Calculated properties

[SevenNet-l3i5 (machine-learned potential)] Hf3VO8 in C2/m: lowest optical phonon at the zone centre (negative if imaginary) = 66.45 cm⁻¹
[PET-OMat-S (machine-learned potential)] chalcopyrite AgInSe2: lowest optical phonon at the zone centre (negative if imaginary) = 28.91 cm⁻¹
[PET-OMat-S (machine-learned potential)] Mn6FeCu in Pm-3: lowest optical phonon at the zone centre (negative if imaginary) = 140.6 cm⁻¹
[PBE] Sr4N2O in I4/mmm: lowest optical phonon at the zone centre (negative if imaginary) = -160.8 cm⁻¹
[SevenNet-l3i5 (machine-learned potential)] MgCuP in Pnma: lowest optical phonon at the zone centre (negative if imaginary) = 70.91 cm⁻¹
[SevenNet-0 (machine-learned potential)] rock-salt TiN, -2.4% uniaxial strain along [111]: lowest optical phonon at the zone centre (negative if imaginary) = 480.5 cm⁻¹
[PET-OMAD-S (machine-learned potential)] SiGe2 in Pnnm (remark: doubtful: it relaxed to a cell whose proportions differ from the given one's by over 8%): lowest optical phonon at the zone centre (negative if imaginary) = -64.26 cm⁻¹
[GFN1-xTB (tight binding)] W2MoVS8 in Pmm2: lowest optical phonon at the zone centre (negative if imaginary) = 19.99 cm⁻¹
[PBE] Pd2SeTe in P-6m2, +2% biaxial strain in the (0001) plane: lowest optical phonon at the zone centre (negative if imaginary) = 58.88 cm⁻¹
[PBE] In2TeSe, sheet, -1% biaxial strain in its plane: lowest optical phonon at the zone centre (negative if imaginary) = 36.15 cm⁻¹
[MACE-MPA-0 (machine-learned potential)] W2Al in P42/mnm: lowest optical phonon at the zone centre (negative if imaginary) = 24.44 cm⁻¹
[PBEsol] YAlO3 in Imma, +1.5% uniaxial strain along [001], other dimensions held: lowest optical phonon at the zone centre (negative if imaginary) = 109.4 cm⁻¹, mean electronic relative permittivity = 4.269, long-wavelength refractive index (mean over directions) = 2.066 [measured: unstrained YAlO3 (orthorhombic distorted perovskite (Pbnm), Pnma): electronic permittivity 3.677 (single crystal, along a, 300 K, spectroscopic ellipsometry); unstrained YAlO3 (perovskite): refractive index 1.94 (emission peak 347 nm)]
[PET-MAD-S 1.6+D3(BJ) (machine-learned potential)] W2MoS6 in P3m1, -3% biaxial strain in the (0001) plane: lowest optical phonon at the zone centre (negative if imaginary) = 16.77 cm⁻¹
[PBEsol] SnGeSi2O8 in Pmmm: lowest optical phonon at the zone centre (negative if imaginary) = 135.4 cm⁻¹
[MACE-MPA-0 (machine-learned potential)] Hf3ZrC3O in Pmmm: lowest optical phonon at the zone centre (negative if imaginary) = 107.5 cm⁻¹
[MACE-MPA-0 (machine-learned potential)] NaNbSe2 in P63/mmc, +1.2% biaxial strain in the (0001) plane: lowest optical phonon at the zone centre (negative if imaginary) = 32.80 cm⁻¹
[MACE-MPA-0 (machine-learned potential)] Sn3SiO8 in R-3: lowest optical phonon at the zone centre (negative if imaginary) = 88.57 cm⁻¹
[PET-OMat-S (machine-learned potential)] Li2CoCl4 in Cmmm, +1.6% uniaxial strain along [100]: lowest optical phonon at the zone centre (negative if imaginary) = 99.23 cm⁻¹
[MACE-MPA-0 (machine-learned potential)] SrCaSn2O6 in I-42m: lowest optical phonon at the zone centre (negative if imaginary) = -136.8 cm⁻¹
[PBE] tetragonal ZrO2, +3.6% biaxial strain in the (001) plane, other dimensions held: lowest optical phonon at the zone centre (negative if imaginary) = -69.76 cm⁻¹, mean electronic relative permittivity = 5.555, long-wavelength refractive index (mean over directions) = 2.357, birefringence (extraordinary less ordinary index) = -0.249 [measured: ZrO2 (tetragonal, P42/nmc): refractive index 2.05 (film, visible region, approximate); unstrained ZrO2 (phase not stated): size of the birefringence 0.07; unstrained ZrO2 (tetragonal, P42/nmc): electronic permittivity 4.9 (orientation average)]
[PBE+D3(BJ)] WSeTe in P63mc, -0.75% biaxial strain in the (0001) plane: lowest optical phonon at the zone centre (negative if imaginary) = 27.95 cm⁻¹, mean electronic relative permittivity = 15.14
[PBEsol] TiCo in Pm-3m, +0.75% biaxial strain in the (001) plane: lowest optical phonon at the zone centre (negative if imaginary) = 231.4 cm⁻¹
[PET-OMAD-S (machine-learned potential)] BeCd3Zn3Se7 in R3m: lowest optical phonon at the zone centre (negative if imaginary) = 23.51 cm⁻¹
[optB86b-vdW] antiperovskite Ca3SnO in Pm-3m: lowest optical phonon at the zone centre (negative if imaginary) = 115.2 cm⁻¹